Simulation summary

At the PBE+D3(BJ) level, BiSbTe3 (R3m) (uniaxial strain ∥ [1-100]: +2.25%) shows a lattice parameter a of 4.390 Å, a unit-cell edge length c of 29.68 Å, a mass per unit volume of 7.278 g cm⁻³, an average nearest-neighbour interatomic distance of 3.062 Å, a minimum first-shell distance around Te of 3.009 Å and a maximum distance from Te to its first-shell neighbors of 3.239 Å.

According to GGA-PBEsol, GaSb (gallium antimonide) has an average volume per atom of 28.6 Å3/atom.

At the GGA-PBEsol level, MgNiTi2O6 (R3) (at 5 GPa) shows an average volume per atom of 9.7 Å3/atom.

According to MACE-MPA-0+D3(BJ) (machine-learned potential), elpasolite LaLiCs2I6 has an average volume per atom of 43.7 Å3/atom.

At the PET-OMat-S (machine-learned potential) level, molybdenum vanadium carbide (MoVC) (P3m1) shows a Voigt–Reuss–Hill shear modulus of 115.7 GPa, a VRH Young's modulus of 298.0 GPa, an elastic tensor component C11 of 449.4 GPa, an elastic tensor component C12 of 124.4 GPa, an elastic tensor component C13 of 145.0 GPa and an elastic tensor component C33 of 386.8 GPa.

At the GGA-PBEsol level, ordered Cd0.2Zn0.8S (R3m) (uniaxial strain ∥ [0001]: -1%) shows a CBM effective mass of 0.16 m_0.

At the GGA-PBE level, a freestanding sheet of ZnIn2S4 (zinc indium sulfide) (remark: without LO-TO splitting) shows an ω_max(Γ) of 359 cm⁻¹.

According to GGA-PBEsol, WS2 (tungsten disulfide) (I-42d) has an average volume per atom of 21.1 Å3/atom. In the lab, WS2 (R3m) shows a volume of 17.74 Å³/atom (diffraction).

At the GGA-PBE level, Ge2N2O (Cmc21) shows an average volume per atom of 14.3 Å3/atom. In experiments on it, the volume is 13.68 Å³/atom (diffraction).

At the r²SCAN level, Cd3ZnCrO6 (Cc) shows a magnetization M of 0.18 μB/atom.

At the PET-OMAD-S (machine-learned potential) level, platinum palladium selenide (PtPdSe4) (P21/c) (remark: doubtful: it includes the strain energy of another functional's geometry) shows a formation energy of -0.27 eV per atom.

According to GGA-PBE, Ti3MoSi2Ge2 (Pmm2) (remark: doubtful: it includes the strain energy of another functional's geometry) has a formation energy of -0.38 eV per atom.